{"compound": "LuTe2", "space_group": "#71", "method": "r2SCAN+rVV10", "magnetic moment [μB per atom]": 0.00}
{"compound": "ScS", "space_group": "P63/mmc", "method": "PBEsol", "atomic volume [A^3/atom]": 17.2, "measured": "ScS (Fm-3m): volume 17.23 Å³/atom (diffraction)"}